Simulation summary

| crystal | symmetry | system | theory | remark | result | measured |
|---|---|---|---|---|---|---|
| tetragonal Ge$_{3}$SeTe$_{2}$ | #139 | - | HSEsol | - | onset of strong absorption (10 per μm) 0.765 eV; reflectance at 589 nm 76.16 %; refractive index at 589 nm 4.360; extinction coefficient at 589 nm 6.665; refractive index at 193 nm 1.039; extinction coefficient at 193 nm 1.257 | - |
| trigonal Hg$_{2}$Mg$_{2}$STe$_{3}$ | #156 | - | MACE-MPA-0+D3(BJ) (machine-learned potential) | - | volume 32 Å³/atom | - |
| tetragonal Au$_{4}$ScCa$_{3}$ | #123 | biaxially strained by -4.5% in the (001) plane, cell otherwise fixed | r2SCAN-L | - | density of states within about 0.2 eV of the Fermi level 0.660 states/eV per atom | - |
| C4H4I2HgN2 | C2/c | - | HSE06+D3(BJ) | - | calculated band gap 2.5 eV | - |
| tetragonal NiSc$_{2}$Mg | #123 | - | DFT-PBEsol | without LO-TO splitting | highest zone-center phonon frequency 241 cm-1 | - |
| antiperovskite tetracobalt nitride | - | - | DFT-PBEsol | - | density of states within about 0.2 eV of the Fermi level 1.348 states/eV per atom; spin polarisation near the Fermi level -78.79 %; largest spin moment on one atom 1.899 μB | Co4N (Pm-3m): ordered moment = 1.43 μB (film, for Co, 300 K, XMCD) |
| orthorhombic PbHgAg$_{2}$Se$_{4}$ | #31 | - | SevenNet-0 (machine-learned potential) | - | lowest optical phonon at the zone centre (negative if imaginary) 19.17 cm⁻¹ | - |
| 2H-vanadium(IV) sulfide | - | - | rev-vdW-DF2 | - | lattice constant a 3.158 Å; lattice constant c 11.84 Å; density 3.737 g/cm³; mean distance to the nearest neighbour 2.350 Å; shortest distance from S to its first shell of neighbours 2.350 Å; longest distance from S to its first shell of neighbours 2.350 Å | - |
| tetragonal AlGa$_{2}$As$_{3}$ | #119 | - | DFT (LDA) | without LO-TO splitting | highest zone-center phonon frequency 382 cm-1 | - |
| hexagonal manganese diboride (MnB$_{2}$) | #191 | - | DFT-PBEsol | - | net magnetic moment 0.0 μB/atom | saturation moment per atom = 0.0833 μB (AlB2 type, bulk magnetic measurements) |
| rhombohedral Zr$_{6}$NO | #148 | - | DFT-HSE06 | - | calculated band gap 0.0 eV | - |
| rhombohedral Mn$_{6}$Te$_{5}$S | #146 | uniaxial strain ∥ [11$\bar{2}$0]: +1.6%, transverse dimensions constant | DFT (LDA) | - | largest spin moment on one atom 4.260 μB | - |